Calculated properties

Compound  Space group  Case  Method  Remark  Result  lab value
tetragonal PtCoPd  I4mm  -  MACE-MPA-0 (machine-learned potential)  -  elastic constant C44 112.4 GPa; Poisson's ratio νH in the Hill approximation 0.315; polycrystalline longitudinal sound velocity 4.815 km s⁻¹; polycrystalline transverse sound velocity 2.500 km s⁻¹; Debye temperature (elastic) 344.1 K  -
alpha-trilithium antimonide  -  -  PET-OMat-S (machine-learned potential)  -  elastic constant C44 16.04 GPa  -
rhombohedral La2GeBr2  R-3m  -  MACE-MPA-0+D3(BJ) (machine-learned potential)  -  elastic constant C44 4.11 GPa; Poisson's ratio νH in the Hill approximation 0.303  -
trigonal InGaSb2  P3m1  -  SevenNet-l3i5 (machine-learned potential)  -  elastic constant C44 12.09 GPa; Poisson's ratio νH in the Hill approximation 0.317; Vickers hardness HV from an empirical formula 2.178 GPa; polycrystalline longitudinal sound velocity 3.172 km s⁻¹; polycrystalline transverse sound velocity 1.642 km s⁻¹; Debye temperature (elastic) 170.2 K  -
tetragonal Ti2V2Mn2FeCo  P4mm  -  SevenNet-0 (machine-learned potential)  -  elastic constant C44 18.72 GPa; Poisson's ratio νH in the Hill approximation 0.431; polycrystalline longitudinal sound velocity 5.954 km s⁻¹; polycrystalline transverse sound velocity 2.066 km s⁻¹; Debye temperature (elastic) 302.2 K  -
Hf2Ru2AsP  P-6  -  SevenNet-0 (machine-learned potential)  -  elastic constant C44 40.16 GPa  -
rhombohedral Hf4WC5  R-3m  -  MACE-MPA-0 (machine-learned potential)  -  elastic constant C44 224.0 GPa; Poisson's ratio νH in the Hill approximation 0.233; polycrystalline longitudinal sound velocity 6.645 km s⁻¹; polycrystalline transverse sound velocity 3.922 km s⁻¹; Debye temperature (elastic) 564.4 K  -
hexagonal InGa2As3  P63mc  -  GFN1-xTB (tight binding)  -  elastic constant C44 18.64 GPa; Poisson's ratio νH in the Hill approximation 0.318; Vickers hardness HV from an empirical formula 3.728 GPa; polycrystalline longitudinal sound velocity 4.135 km s⁻¹; polycrystalline transverse sound velocity 2.136 km s⁻¹; Debye temperature (elastic) 245.1 K  -
tetragonal IrCoNiSi6  I4mm  -  SevenNet-l3i5 (machine-learned potential)  -  elastic constant C44 47.98 GPa; Poisson's ratio νH in the Hill approximation 0.406; polycrystalline longitudinal sound velocity 5.764 km s⁻¹; polycrystalline transverse sound velocity 2.294 km s⁻¹; Debye temperature (elastic) 322.3 K  -
trigonal CoNiSn2  P-3m1  -  MACE-MPA-0 (machine-learned potential)  -  elastic constant C44 72.92 GPa; Poisson's ratio νH in the Hill approximation 0.340; polycrystalline longitudinal sound velocity 4.435 km s⁻¹; polycrystalline transverse sound velocity 2.183 km s⁻¹; Debye temperature (elastic) 281.7 K  -
face-centered cubic gold  -  -  r2SCAN  -  elastic constant C44 27.12 GPa; Poisson's ratio νH in the Hill approximation 0.441; polycrystalline longitudinal sound velocity 3.125 km s⁻¹; polycrystalline transverse sound velocity 1.014 km s⁻¹; Debye temperature (elastic) 132.2 K  C44 = 45.4 GPa (single crystal, 0 K), Poisson's ratio = 0.41 (293 K), longitudinal speed of sound = 3240 m/s (293 K, hard-drawn), transverse speed of sound = 1.2 km/s (approximate), Debye temperature = 165 K (fcc)
Ba2FeNiO6  P4/mmm  -  PET-OMat-S (machine-learned potential)  -  elastic constant C44 65.09 GPa  -
trigonal CdHgSSe  P3m1  -  vdW-DF-cx  -  elastic constant C44 9.57 GPa; Poisson's ratio νH in the Hill approximation 0.408; polycrystalline longitudinal sound velocity 3.480 km s⁻¹; polycrystalline transverse sound velocity 1.373 km s⁻¹; Debye temperature (elastic) 154.9 K  -
cubic Al4AsP3  P-43m  -  LDA  -  elastic constant C44 59.41 GPa; Poisson's ratio νH in the Hill approximation 0.276; Vickers hardness HV from an empirical formula 6.893 GPa; polycrystalline longitudinal sound velocity 7.289 km s⁻¹; polycrystalline transverse sound velocity 4.057 km s⁻¹; Debye temperature (elastic) 490.3 K  -
rhombohedral TiNbNi3Al3  R3m  -  PET-OMat-S (machine-learned potential)  -  elastic constant C44 47.10 GPa  -
hexagonal Ta2Fe3Ga  P63/mmc  -  PET-OMat-S (machine-learned potential)  -  elastic constant C44 65.50 GPa; Poisson's ratio νH in the Hill approximation 0.298; polycrystalline longitudinal sound velocity 5.061 km s⁻¹; polycrystalline transverse sound velocity 2.714 km s⁻¹; Debye temperature (elastic) 378.2 K  -
tetragonal LiZnPTe4  I-4  -  PET-MAD-S 1.6 (machine-learned potential)  -  elastic constant C44 16.46 GPa; Poisson's ratio νH in the Hill approximation 0.283; polycrystalline longitudinal sound velocity 2.821 km s⁻¹; polycrystalline transverse sound velocity 1.553 km s⁻¹; Debye temperature (elastic) 163.2 K  -
trigonal LaLuAl2O6  P-3m1  -  SevenNet-l3i5 (machine-learned potential)  -  elastic constant C44 115.4 GPa  -
rhombohedral Cu4S2SeTe  R3m  -  PET-OMAD-S (machine-learned potential)  -  elastic constant C44 11.79 GPa  -
cubic scandium monoselenide (ScSe)  Fm-3m  lattice parameters set to YSe values  PBE  -  elastic constant C44 17.75 GPa; Poisson's ratio νH in the Hill approximation 0.246; polycrystalline longitudinal sound velocity 4.052 km s⁻¹; polycrystalline transverse sound velocity 2.351 km s⁻¹; Debye temperature (elastic) 269.2 K  -
trigonal BaSr2Sn3O9  P-3m1  -  MACE-MPA-0 (machine-learned potential)  -  elastic constant C44 83.46 GPa; Poisson's ratio νH in the Hill approximation 0.256; polycrystalline longitudinal sound velocity 6.175 km s⁻¹; polycrystalline transverse sound velocity 3.536 km s⁻¹; Debye temperature (elastic) 483.6 K  -
Ga3AsSb2  I-4m2  on the lattice of In3AsSb2  LDA  doubtful  elastic constant C44 26.17 GPa; Poisson's ratio νH in the Hill approximation 0.063; polycrystalline longitudinal sound velocity 3.326 km s⁻¹; polycrystalline transverse sound velocity 2.272 km s⁻¹; Debye temperature (elastic) 233.2 K  -
tetragonal In4P2AsSb  P-42m  -  LDA  -  elastic constant C44 35.72 GPa; Poisson's ratio νH in the Hill approximation 0.301; Vickers hardness HV from an empirical formula 4.156 GPa; polycrystalline longitudinal sound velocity 4.239 km s⁻¹; polycrystalline transverse sound velocity 2.261 km s⁻¹; Debye temperature (elastic) 248.6 K  -
CoPd3Ge2Si2  P4mm  -  PET-OMat-S (machine-learned potential)  -  elastic constant C44 65.30 GPa; Poisson's ratio νH in the Hill approximation 0.340; polycrystalline longitudinal sound velocity 5.095 km s⁻¹; polycrystalline transverse sound velocity 2.508 km s⁻¹; Debye temperature (elastic) 344.1 K  -